formula  symmetry  system  method  remark  result  lab value
ordered Sn0.75Si0.25O2  Immm  Sb substituting for Sn (site 1 of 2), 1 in every 9 substituted  AM05  -  theoretical largest energy gap near the Fermi level 0.785 eV; theoretical electronic gap between occupied and empty levels 0.000 eV  -
AlZrTaO6  P42nm  neutral interstitial O, 36-atom supercell  r2SCAN+D3(BJ)-ATM  -  theoretical largest energy gap near the Fermi level 3.675 eV; theoretical electronic gap between occupied and empty levels 3.675 eV  -
ZnReF6  R-3  Cd substituting for Zn, 1 in 4  DFT-HSE06  -  theoretical largest energy gap near the Fermi level 3.869 eV; theoretical electronic gap between occupied and empty levels 3.869 eV; total spin moment m_s of the cell 12 μ_B; largest on-site spin moment 1.827 μ_B  -
Cd3Hg3S5Te  Cm  neutral vacant S site (site 1 of 3), 36-atom supercell  PBE0  -  theoretical largest energy gap near the Fermi level 2.375 eV; theoretical electronic gap between occupied and empty levels 2.375 eV  -
RbHgGaF6  P312  -  r2SCAN+D3(BJ)  -  theoretical largest energy gap near the Fermi level 3.777 eV; theoretical electronic gap between occupied and empty levels 3.777 eV  -
TlTaF6  R-3  -  DFT-r2SCAN  -  theoretical largest energy gap near the Fermi level 5.205 eV; theoretical electronic gap between occupied and empty levels 5.205 eV  -
beta-Li3TaO4  -  Re substituting for Ta, 1 in every 4 substituted  DFT-PBEsol  -  theoretical largest energy gap near the Fermi level 2.602 eV; theoretical electronic gap between occupied and empty levels 0.096 eV  undoped Li3TaO4 (C2/c): smallest direct gap = 4.85 eV (diffuse reflectance)
TaNbO5  C2  F substituting for O (site 1 of 6), 1 in every 30 substituted  SOGGA11-X  -  theoretical largest energy gap near the Fermi level 3.288 eV; theoretical electronic gap between occupied and empty levels 3.201 eV; total spin moment m_s of the cell 1 μ_B; largest on-site spin moment 0.756 μ_B  -
In5Al3As6Sb2  P1  -  PBE0  -  theoretical largest energy gap near the Fermi level 1.485 eV; theoretical electronic gap between occupied and empty levels 1.485 eV  -
Cs2LiTlCl6  Fm-3m  Na substituting for Li, 1 in 4  DFT-HSE06  -  theoretical largest energy gap near the Fermi level 3.373 eV; theoretical electronic gap between occupied and empty levels 2.917 eV  -
TeI4  P-1  -  r2SCAN+D3(BJ)  -  theoretical largest energy gap near the Fermi level 1.204 eV; theoretical electronic gap between occupied and empty levels 1.204 eV  -
Hf3SiO8  P-43m  Ge substituting for Si, 1 in 4  DFT-HSE06  -  theoretical largest energy gap near the Fermi level 6.033 eV; theoretical electronic gap between occupied and empty levels 6.033 eV  -
Al2Ti2GeO9  C2/m  N substituting for O (site 1 of 7), 1 in 18  DFT (LDA)  doubtful  theoretical largest energy gap near the Fermi level 1.117 eV  -
YCu2BiO2Se2  P4mm  Ti substituting for Y, 1 in every 4 substituted  DD-PBE0  -  theoretical largest energy gap near the Fermi level 0.855 eV; theoretical electronic gap between occupied and empty levels 0.855 eV; total spin moment m_s of the cell 0.999 μ_B; largest on-site spin moment 0.804 μ_B  -
SrPbTi2O6  C2/m  neutral Ti on the Sr site, 40-atom supercell  TM  -  theoretical largest energy gap near the Fermi level 2.448 eV; theoretical electronic gap between occupied and empty levels 0.000 eV  Pb0.5Sr0.5TiO3 (alloy): optical gap = 3.55 eV (film)
ordered In0.5Al0.5N  Cm  -  evGW0@r2SCAN  -  theoretical largest energy gap near the Fermi level 2.460 eV; theoretical electronic gap between occupied and empty levels 2.460 eV  In0.5Al0.5N (alloy, wurtzite, P63mc): optical gap = 2.56 eV (film, sputtered on sapphire, degenerate n-type 10^20-10^21 cm-3, Burstein-Moss shifted)